Simulation summary

compound	symmetry	theory	result	experiment
BiTaOF₆	Pnma, orthorhombic	HSE06 hybrid DFT	theoretical smallest valence-to-conduction band separation at the same k-point 6.17 eV; theoretical energy gap including spin-orbit interaction 5.40 eV	-
Ag₂BaSnSe₄	I222, orthorhombic	HSE06 hybrid DFT	theoretical smallest valence-to-conduction band separation at the same k-point 1.13 eV	-
SrGa₂Se₄	P4/nbm, tetragonal	HSE06 hybrid DFT	theoretical smallest valence-to-conduction band separation at the same k-point 2.80 eV	-
Li₂BiO₂(OH)	Pm, monoclinic	HSE06 hybrid DFT	theoretical smallest valence-to-conduction band separation at the same k-point 2.23 eV	-
chalcopyrite CuGaTe₂	-	HSE06 hybrid DFT	theoretical smallest valence-to-conduction band separation at the same k-point 1.39 eV	band gap 1.24 eV (300 K, p-type)
SnSe2	R-3m	HSE06+D3	theoretical smallest valence-to-conduction band separation at the same k-point 1.08 eV; theoretical density 6.07 g/cm^3; energy relative to competing phases 10 meV/atom	SnSe2 (CdI2 type, P-3m1): smallest direct gap 1.97 eV (single crystal, 77 K, allowed direct transitions, optical absorption edge); SnSe2 (trigonal, P-3m1): density 6.01 g/cm³
BiSeI	C2/m, monoclinic	HSE06 hybrid DFT	theoretical smallest valence-to-conduction band separation at the same k-point 2.01 eV	BiSeI (Pnma): smallest direct gap 1.39 eV (film, room-temperature photoluminescence peak)
BaSbSe₂I	Pnma, orthorhombic	r2SCAN+rVV10	theoretical smallest valence-to-conduction band separation at the same k-point 1.03 eV	-
ordered PbTe₀.₇₅Se₀.₂₅	Pm3̄m, cubic	HSE06 hybrid DFT	theoretical smallest valence-to-conduction band separation at the same k-point 0.43 eV	-
BaCa2Sb2	P-3m1	r2SCAN meta-GGA	theoretical smallest valence-to-conduction band separation at the same k-point 1.84 eV	-
Li2ZrN2	P-3m1	HSE06 hybrid DFT	theoretical smallest valence-to-conduction band separation at the same k-point 3.54 eV	-
NaVO₃	R3c, rhombohedral	HSE06 hybrid DFT	theoretical smallest valence-to-conduction band separation at the same k-point 3.68 eV	NaVO3 (C2/c): band gap 3.1 eV (powder, 295 K, diffuse reflectance)
RbAu₃S₂	P3̄m1, trigonal	HSE06 hybrid DFT	theoretical smallest valence-to-conduction band separation at the same k-point 2.73 eV	-
Ba₂AgTeO₆	I4/m, tetragonal	r2SCAN meta-GGA	theoretical smallest valence-to-conduction band separation at the same k-point 0.58 eV	-
PbCdI₄	P2/m, monoclinic	HSE06 hybrid DFT	theoretical smallest valence-to-conduction band separation at the same k-point 3.32 eV; theoretical energy gap including spin-orbit interaction 2.62 eV	-
NaZn₄As₃	R3̄m, rhombohedral	HSE06 hybrid DFT	theoretical smallest valence-to-conduction band separation at the same k-point 0.80 eV	-